* Ti5Al2C3 in R-3m, +1% uniaxial strain along [0001]: PBE lattice constant a 3.070 Å, lattice constant c 49.05 Å, density 4.097 g/cm³, mean distance to the nearest neighbour 2.267 Å, shortest distance from C to its first shell of neighbours 2.076 Å, longest distance from C to its first shell of neighbours 2.199 Å [lab value: unstrained Ti5Al2C3 (R-3m): a = 3.064, c = 48.23 Å (powder, X-ray diffraction)]